Computed values

orthorhombic Sc2B3C (space group Cmcm), (131)-oriented surface / r2SCAN / work function: 3.79 eV
Ti4AlSn2N2 (space group P-6m2) / r2SCAN / density: 5.94 g/cm³ / energy above competing phases: 80 meV/atom / cohesive energy: 5.29 eV/atom / states at Fermi level: 0.49 per eV per atom
CaNb2O6 (space group P21/c) / r2SCAN / formation energy: -3.14 eV/atom; vs measured: CaNb2O6 (Pbcn): formation enthalpy -2664 kJ/mol, or -3.068 eV/atom (powder, 298.15 K)
rhombohedral TlBO3 (space group R-3c) / r2SCAN / net magnetic moment: 0.00 μB/atom
monoclinic Gd2Si2O7 (space group C2/m) / r²SCANh / volume: 13.4 Å³/atom; vs measured: Gd2Si2O7 (P-1): volume 12.29 Å³/atom (diffraction)
Lu2Ti3O7S2 (space group P21/m), (001) surface / r2SCAN / surface energy: 0.35 J/m2
triclinic Ga16Cd16O15N16Te (space group P1) / HSE06 / calculated band gap with spin-orbit coupling: 1.22 eV / density: 6.61 g/cm³ / energy above competing phases: 154 meV/atom
triclinic Co14Mn4V (space group P-1), (1-10)-oriented surface / r2SCAN / surface energy: 2.56 J/m2
rhombohedral MoTi2Te2S4 (space group R-3m), (0001)-oriented surface / r2SCAN / work function: 5.90 eV
anti-K2NiF4-type Bi2Ca4O / r2SCAN / volume: 26.4 Å³/atom
tetragonal SnSr4NaSe2S2 (space group P-42m) / r2SCAN / shear modulus: 25 GPa / Young's modulus: 63 GPa
rhombohedral Sn2MgCa2Li2Te6 (space group R3m) / r2SCAN / formation energy: -1.08 eV/atom
cubic Li2NaSb (space group Fm-3m), interstitial H (H_i) / r²SCAN, against HSE06's band edges / defect's donor level, below the conduction-band bottom: 0.53 eV / defect's acceptor level, above the valence-band top: 0.69 eV / defect's deepest level, from the nearer band edge: 0.53 eV / formation energy of interstitial H⁺ at the valence-band top: 1.30 eV
VW6O12 (space group R-3) / r2SCAN (remark: the magnetic order is undecided) / largest atomic moment: 1.87 μB / magnetisation: 0.00 T / lead of parallel spins over the best other order: -10 meV per magnetic atom
orthorhombic AcRb2F5 (space group Cmcm) / PBE0 / volume: 20.3 Å³/atom
orthorhombic InCuBaS3 (space group Cmcm), neutral vacant Cu site (VCu) / r2SCAN / change of the net moment by a vacancy: 0.92 μB
Sr3(SO4)F4 (space group Pmma), (021) surface / r2SCAN / ionization energy: 6.33 eV
Y2O2(CO3) (space group C2/c) / r2SCAN / density: 4.62 g/cm³ / energy above competing phases: -58 meV/atom / cohesive energy: 6.85 eV/atom
orthorhombic Ga4ZnNi4Co3 (space group Pmma) / r2SCAN / volume: 11.7 Å³/atom
triclinic W4V5Bi4TlO32 (space group P1) / r²SCAN+rVV10 / shear modulus: 46 GPa / Young's modulus: 115 GPa
ZrFe4Si2 (space group Pnnm), (010) surface / r2SCAN / surface energy: 2.31 J/m2
wurtzite MgTe (space group P63mc) / an optimally tuned hybrid (PBE-based, with a spin-orbit correction) / calculated excess of the least direct gap over the band gap, by the optimally tuned hybrid: 0.00 eV
Zr5Os4 (space group I-43m) / r2SCAN / bulk modulus: 191 GPa
monoclinic Nb42Hf7Ge23 (space group Pm), neutral vacant Nb site (VNb), Nb-rich regime / r2SCAN / formation energy: 0.11 eV